Calculated properties

## CaGaAl2As (space group P3m1)
PET-OMAD-S (machine-learned potential) results
K_0: 54 GPa

## LiZnPTe4 (space group I-4)
DFT-PBEsol results
K_0: 20 GPa

## PbSi2Ge3 (space group P3m1)
PET-OMat-S (machine-learned potential) results
K_0: 53 GPa

## AlGa2N3 (space group P-3m1)
MACE-MPA-0 (machine-learned potential) results
K_0: 216 GPa

## BaSrTe2O6 (space group Pm)
SevenNet-l3i5+D3(BJ) (machine-learned potential) results
K_0: 47 GPa

## La3ScBr3 (space group Pm-3m)
PET-OMat-S (machine-learned potential) results
K_0: 34 GPa

## AlGa2PAs2 (space group Imm2)
PET-OMat-S (machine-learned potential) results
K_0: 67 GPa

## Ga5AlP5As (space group Cm)
GFN1-xTB (tight binding) results
K_0: 56 GPa

## ordered Ga0.5Al0.5Ru (space group Fm-3m)
DFT-PBEsol results
K_0: 225 GPa

## YAgMg (space group P-62m)
DFT-PBEsol results
K_0: 56 GPa

## magnesiochromite (MgCr2O4), at p = 5 GPa
DFT-PBE results
K_0: 195 GPa
experiment: MgCr2O4 (Fd-3m): bulk modulus = 198.2 GPa (powder, synchrotron XRD in diamond-anvil cell to 10 GPa)

## cubic perovskite YAlO3
DFT-r2SCAN results
K_0: 225 GPa
experiment: YAlO3 (GdFeO3-type perovskite, Pnma): bulk modulus = 192 GPa (isothermal, from high-pressure compression)